Simulation summary

PBE gives V4AlTe8 (#216) (fixed Nb4AlTe8 cell) (remark: doubtful) an electronic density of states near the Fermi level (within about 0.4 eV) of 0.448 states/eV per atom and a spin polarization around the Fermi energy of 70.33 %.

HSE06@PBE predicts that a freestanding sheet of SrBiSe2F has a calculated band gap of 0.98 eV.

r2SCAN predicts that HoNiSb (F-43m) has a V/N of 21.2 Å3/atom. In the lab, it shows a volume of 20.46 Å³/atom (diffraction).

PET-OMat-S (machine-learned potential) gives ordered BaPd2P0.5Sb1.5 (#99) a C44 of 23.51 GPa.